At the GFN1-xTB (tight binding) level, Co3NiSi8 in Cmmm (+2% uniaxial strain along [010]) shows an E_strain of 0.946 meV atom⁻¹ and a σ (uniaxial, tension positive) of 1.084 GPa.
At the DFT-PBEsol level, TaW2Mo2C5 in P3m1 (at 6 GPa) shows an average DOS within approximately ±0.2 eV of the Fermi level of 0.284 states/eV per atom.
According to DFT-PBE, trigonal Cu2InScO4 in P-3m1, no. 164 has a VRH shear modulus G of 40.92 GPa, an isotropic Young's modulus in the Voigt–Reuss–Hill (VRH) scheme of 110.9 GPa, an elastic constant C11 of 182.8 GPa, an elastic constant C12 of 66.86 GPa and an elastic constant C13 of 94.71 GPa.
According to DFT-PBE, trigonal NaAgCl2 in P-3m1, no. 164 (remark: doubtful: it includes the strain energy of another functional's geometry) has an energy per atom referenced to the P3m1 atomic arrangement of -1.496 meV atom⁻¹.
According to MACE-MPA-0 (machine-learned potential), K3CO3F in R-3c (-1% biaxial strain in the (10-10) plane) has a volume per atom of 17 Å³ per atom. As measured, unstrained K3CO3F (R-3c) has a volume of 16.27 Å³/atom (diffraction).
At the RPBE level, cubic PdSnSe in P2_13, no. 198 (remark: doubtful: it includes the strain energy of another functional's geometry) shows an enthalpy of formation of -0.4 eV/atom.
According to HSE06@PBE, trigonal ordered In0.5Al0.5Sb in P3m1, no. 156 (uniaxially strained by +0.75% along [11-20]) has a calculated Eg of 0.9 eV.
According to DFT-PBE, CaCdSn2 in P4/mmm (-1.2% biaxial strain in the (001) plane) has an out-of-plane strain normal to (001) of 1.181 %.
According to hybrid DFT (HSE06), a free-standing 2D crystal of BiSbTe3 has a calculated Eg of 1.1 eV.
According to PBE+U, tetragonal LaBiFe2O6 in P4/mmm, no. 123 has a magnetic moment per atom of 1.0 μ_B/atom.
According to DFT (LDA), tetragonal In in I4_1/amd, no. 141 has an average DOS within approximately ±0.2 eV of the Fermi level of 0.520 states/eV per atom and a ⟨vF⟩ of 13.30 10⁵ m/s.
According to WC, orthorhombic LiFeCl4 in Cmmm, no. 65 (remark: not the ground state) has a magnetic moment per atom of 0.8 μ_B/atom.
According to DFT-PBEsol, orthorhombic Ta2NbAl9 in Fmmm, no. 69 has an enthalpy of formation of -0.4 eV/atom.
According to DFT-PBE, hcp Cu in P63/mmc (at 9 GPa) (remark: without LO-TO splitting) has a highest Γ-point phonon frequency of 281 1/cm.
At the DFT-PBE level, tetragonal GePdO2 in P4/mmm, no. 123 shows an average DOS within approximately ±0.2 eV of the Fermi level of 0.383 states/eV per atom, a ⟨vF⟩ of 4.153 10⁵ m/s, a VRH shear modulus G of 23.42 GPa, an isotropic Young's modulus in the Voigt–Reuss–Hill (VRH) scheme of 65.98 GPa, an elastic constant C11 of 294.2 GPa and an elastic constant C12 of 149.7 GPa.
At the PET-OMat-S (machine-learned potential) level, trigonal ordered Ga0.5Al0.5N in P3m1, no. 156 shows a volume per atom of 11 Å³ per atom.
At the RPBE+D3 level, trigonal SnSi2C3 in P3m1, no. 156 (biaxially strained by -3% in the (0001) plane) shows a volume per atom of 12 Å³ per atom.
At the DFT (LDA) level, trigonal Al2NP in P3m1, no. 156 (remark: doubtful) shows a VRH shear modulus G of 42.41 GPa, an isotropic Young's modulus in the Voigt–Reuss–Hill (VRH) scheme of 113.6 GPa, an elastic constant C11 of 159.7 GPa, an elastic constant C12 of 105.1 GPa, an elastic constant C13 of 75.47 GPa and an elastic constant C33 of 235.6 GPa.
According to PET-OMat-S (machine-learned potential), Ba2TiSnO6 in Pmm2 (+1% biaxial strain in the (010) plane, other dimensions held) has an E_strain of 2.367 meV atom⁻¹ and an average in-plane normal stress (+ tensile, − compressive) of 2.621 GPa.
According to SevenNet-l3i5 (machine-learned potential), trigonal NbTiC in P3m1, no. 156 has a bulk modulus K of 131 GPa.
According to HSE06@PBE, orthorhombic ordered W0.75Mo0.25S2 in Pmm2, no. 25 (biaxially strained by -0.8% in the (010) plane) has a calculated smallest valence-to-conduction band gap at the same k-point of 1.899 eV. In the lab, W0.75Mo0.25S2 (alloy, P63/mmc) shows a band gap of 2.27 eV (1 layer, 300 K, scanning tunnelling spectroscopy).
According to PET-OMat-S+D3(BJ) (machine-learned potential), Al2PCl2Br in P2/m has a volume per atom of 26 Å³ per atom.
At the DFT-PBEsol level, rhombohedral Cd5ZnS6 in R3, no. 146 (biaxially strained by -2% in the (0001) plane) shows an effective mass of electrons of 0.13 m₀.
According to PET-OMat-S+D3(BJ) (machine-learned potential), MgCl2 in P-4m2 has a bulk modulus K of 17 GPa.
At the rVV10 level, ScB2N3 in R32 shows a density of 2.717 g/cm3, an average nearest-neighbor distance of 1.562 Å, an a-axis lattice constant of 4.610 Å, a lattice constant c of 21.64 Å and a mean bond length between the Sc site and its 3 nearest neighbours of 1.942 Å.
At the DFT (LDA) level, 1T-HfSe2 in P-3m1, no. 164 (biaxially strained by +1.5% in the (0001) plane) shows a lowest zone-center optical phonon frequency (negative if imaginary) of 97.67 1/cm.
According to DFT (r2SCAN), RbInTe2 in I4/mcm has a volume per atom of 37 Å³ per atom.
At the PBEsol+D3 level, orthorhombic CdZn2S2Te in Imm2, no. 44 shows an orientationally averaged effective hole mass (harmonic average) of 0.517 m₀.
At the PW91 level, orthorhombic Ag6GaBi in Pmm2, no. 25 (biaxially strained by -2.25% in the (001) plane) shows an average DOS within approximately ±0.2 eV of the Fermi level of 0.306 states/eV per atom.
According to PBE+D4, trigonal In6GaAlN8 in P3m1, no. 156 (uniaxially strained by -4.5% along [0001]) has an effective mass of electrons of 0.07 m₀.
According to DFT-PBE, hexagonal LiI in P6_3mc, no. 186 has a static k value of 5. As measured, LiI (Fm-3m) has a static permittivity of 16.85.
At the DFT (r2SCAN) level, trigonal Mg2CdZnTe4 in P3m1, no. 156 (40% unlike-species pairs, P3m1 ordering) (remark: doubtful: it includes the strain energy of another functional's geometry) shows an E_rel (reference: P3m1 ordering, 20% unlike pairs) of 1.916 meV atom⁻¹.